Computed values

With r2SCAN, we obtain for post-perovskite MgGeO3 ((100) biaxial strain, ε = +1%) an E_onset (α = 10 μm⁻¹) of 5.111 eV, a reflectance R at λ = 589 nm of 10.06 %, a n at 589 nm of 1.929, an absorption index k at 589 nm of 0.000, a n at 193 nm of 2.207 and an absorption index k at 193 nm of 0.297. As measured, unstrained MgGeO3 (phase not stated) has a refractive index of 1.755 (at 589 nm, middle principal value). With DD-r2SCANH, we obtain for Pb3Be3S2Se4 (Cm) an E_onset (α = 10 μm⁻¹) of 2.668 eV, a reflectance R at λ = 589 nm of 25.04 %, a n at 589 nm of 3.003, an absorption index k at 589 nm of 0.003, a n at 193 nm of 2.120 and an absorption index k at 193 nm of 2.021. Calculations on spinel Ge3N4 (-2.4% biaxial strain in (110), no Poisson relaxation) with r2SCAN50 yield an E_onset (α = 10 μm⁻¹) of 7.980 eV, a reflectance R at λ = 589 nm of 12.82 %, a n at 589 nm of 2.115, an absorption index k at 589 nm of 0.000, a n at 193 nm of 2.381 and an absorption index k at 193 nm of 0.000. Experiment gives unstrained Ge3N4 (Fd-3m) a refractive index of 2.4 (Brillouin scattering combined with laser ultrasonics). With mBJ, we obtain for trigonal Ba3As2S8 (P-3m1, no. 164) ((0001) biaxial strain, ε = +0.75%) an E_onset (α = 10 μm⁻¹) of 3.710 eV, a reflectance R at λ = 589 nm of 15.80 %, a n at 589 nm of 2.320, an absorption index k at 589 nm of 0.000, a n at 193 nm of 2.589 and an absorption index k at 193 nm of 1.673.